DFT results

terbium indate (P63cm), on the r2SCAN structure by G0W0 from HSE06 (remark: 4f levels left out) => calculated direct band gap 4.69 eV
TmZn (Pm-3m) by optB86b-vdW => elastic tensor component C33 100 GPa, elastic tensor component C44 49.2 GPa, elastic tensor component C66 49.2 GPa; vs experiment: C44 = 52.2 GPa (300 K)
rhombohedral bismuth(III) telluride, on the r2SCAN+rVV10 structure by QSGW with the vertex => calculated direct band gap 0.90 eV; vs experiment: smallest direct gap = 0.18 eV
Ta3N5 (Cmcm) by r2SCANh => maximum phonon frequency at Γ with the non-analytical term correction 975 cm⁻¹
B2Co3Y (P6/mmm) by r2SCAN+rVV10 => ΔH_f -0.42 eV/atom
RuSe2 (Pa-3) by PBE0 => calculated direct band gap 2.37 eV
sodium trihydrogen selenite (P21/c) by r2SCAN+rVV10 => lattice constant a 5.772 Å, length of lattice vector b 4.688 Å, lattice parameter c 11.557 Å, angle between the a and c axes 118.69 deg
alpha-quartz germania (P3121) by revTPSS => atomic volume 14.1 Å3/atom; vs experiment: volume = 13.53 Å³/atom (diffraction)
LiOH (P4/nmm) by DFT-PBEsol => ΔH_f -1.59 eV/atom; vs experiment: formation enthalpy = -484.9 kJ/mol (tetragonal, 298 K)
iron trigallide (P42/mnm) by RPBE => atomic volume 16.6 Å3/atom; vs experiment: volume = 16.12 Å³/atom (diffraction)
zinc-blende CdS (F-43m) by DFT-r2SCAN => atomic volume 25.4 Å3/atom; vs experiment: volume = 24.81 Å³/atom (diffraction)
danburite (B2CaO8Si2) by B3LYP => calculated bandgap energy 7.86 eV
AgBiP2Se6 (R-3) by optB86b-vdW => lattice constant a 6.679 Å, lattice parameter c 39.586 Å; vs experiment: a = 6.644, c = 39.636 Å (powder X-ray diffraction)
diamond cubic silicon by r2SCANh => lattice constant a 5.439 Å; vs experiment: a = 5.43 Å (cubic)
scheelite-type calcium molybdate by PBE0 => elastic tensor component C33 122 GPa, elastic tensor component C44 34.2 GPa, elastic tensor component C66 42.6 GPa; vs experiment: C33 = 126.5 GPa (single crystal), C44 = 36.9 GPa (tetragonal 4/m, single crystal), C66 = 45.1 GPa (single crystal)
triniobium octabromide (R-3m) by HSEsol => calculated direct band gap 1.18 eV; vs experiment: optical gap = 0.37 eV (layer-dimerized low-temperature phase, single crystal, FTIR transmission spectroscopy)